{"formula": "InGa₅Al₂N₈", "sg": "C222, orthorhombic", "case": "oxygen-for-nitrogen substitution (ON) (next to 1 Al, 2 Ga and 1 In), sublattice concentration 1/16", "xc": "OFR2", "calculated max. energy gap near E_F [eV]": 1.515, "calculated ε(lowest unoccupied) − ε(highest occupied) [eV]": 0.000}
{"formula": "In₂Al₂PSb₃", "sg": "P1, triclinic", "xc": "HSE06", "calculated max. energy gap near E_F [eV]": 0.855, "calculated ε(lowest unoccupied) − ε(highest occupied) [eV]": 0.855}
{"formula": "fergusonite YNbO₄", "xc": "mBEEF", "calculated max. energy gap near E_F [eV]": 4.163, "calculated ε(lowest unoccupied) − ε(highest occupied) [eV]": 4.163, "expt.": "band gap 4.55 eV (monoclinic fergusonite, powder, UV-vis diffuse reflectance)"}
{"formula": "CsLiHgSe2", "sg": "Cmme", "xc": "r2SCAN", "calculated max. energy gap near E_F [eV]": 2.414, "calculated ε(lowest unoccupied) − ε(highest occupied) [eV]": 2.414}
{"formula": "Ag₂HgSiS₃Se", "sg": "Cm, monoclinic", "case": "indium-for-silicon substitution (InSi), sublattice concentration 1/4", "xc": "HSE06", "calculated max. energy gap near E_F [eV]": 1.293, "calculated ε(lowest unoccupied) − ε(highest occupied) [eV]": 0.000}
{"formula": "PbCdS2", "sg": "P1", "case": "Al substituting for Cd (site 3 of 3), 1 in 6", "xc": "PBEsol", "calculated max. energy gap near E_F [eV]": 0.813, "calculated ε(lowest unoccupied) − ε(highest occupied) [eV]": 0.000}
{"formula": "InGa₃P₂As₂", "sg": "R3m, rhombohedral", "case": "antimony-for-arsenic substitution (SbAs) (site 1 of 4), sublattice concentration 1/12", "xc": "HSE06", "calculated max. energy gap near E_F [eV]": 1.003, "calculated ε(lowest unoccupied) − ε(highest occupied) [eV]": 1.003}
{"formula": "Al₇NAs₆", "sg": "R3, rhombohedral", "case": "neutral arsenic self-interstitial (Asᵢ), cell size N_atoms = 42", "xc": "revM06", "calculated max. energy gap near E_F [eV]": 1.713, "calculated ε(lowest unoccupied) − ε(highest occupied) [eV]": 1.713, "total spin magnetic moment of the cell [μ_B]": 1, "largest single-site spin moment (m_max) [μ_B]": 0.147}
{"formula": "K₂MnI₅", "sg": "I4mm, tetragonal", "xc": "PBEsol", "remark": "doubtful", "calculated max. energy gap near E_F [eV]": 0.469}
{"formula": "Ga₄AlN₃P₂", "sg": "C2, monoclinic", "case": "indium-for-gallium substitution (InGa) (4-fold site), sublattice concentration 1/12", "xc": "r2SCAN+D3(BJ)", "calculated max. energy gap near E_F [eV]": 1.725, "calculated ε(lowest unoccupied) − ε(highest occupied) [eV]": 1.725}
{"formula": "Ge4Se3Te", "sg": "Pm", "case": "neutral Se vacancy (site 1 of 3), 32-atom cell", "xc": "evGW0@r2SCAN", "calculated max. energy gap near E_F [eV]": 0.697, "calculated ε(lowest unoccupied) − ε(highest occupied) [eV]": 0.697}
{"formula": "TaNbO5", "sg": "C2", "case": "N substituting for O (site 2 of 6), 5% N", "xc": "HSE06", "remark": "doubtful", "calculated max. energy gap near E_F [eV]": 1.774}
{"formula": "BaNb₂O₆", "sg": "Pbam, orthorhombic", "xc": "revPBE0+SOC", "calculated max. energy gap near E_F [eV]": 4.919, "calculated ε(lowest unoccupied) − ε(highest occupied) [eV]": 4.919, "expt.": "BaNb2O6 (C2221): band gap 3.84 eV (powder, diffuse reflectance)"}
{"formula": "ScAlO₃ perovskite", "case": "molybdenum-for-aluminum substitution (MoAl), sublattice concentration 1/8", "xc": "HSE06", "calculated max. energy gap near E_F [eV]": 2.956, "calculated ε(lowest unoccupied) − ε(highest occupied) [eV]": 2.956, "total spin magnetic moment of the cell [μ_B]": 3}
{"formula": "ordered Rb₂Se₀.₅Te₀.₅", "sg": "R3̄m, rhombohedral", "case": "neutral rubidium-site vacancy (VRb) (4-fold site), cell size N_atoms = 24", "xc": "PBEsol", "calculated max. energy gap near E_F [eV]": 1.860, "calculated ε(lowest unoccupied) − ε(highest occupied) [eV]": 0.000}
{"formula": "FrBrCl3", "sg": "P1", "case": "neutral Cl vacancy (site 1 of 6), 30-atom cell", "xc": "optB86b-vdW", "remark": "doubtful", "calculated max. energy gap near E_F [eV]": 1.272}